DFT results

## Rb<sub>2</sub>MnS<sub>2</sub> in Ibam
DFT (PBE) results
remark: not the ground state
volume: 30.5 Å³/atom
experiment: volume 29.44 Å³/atom (diffraction)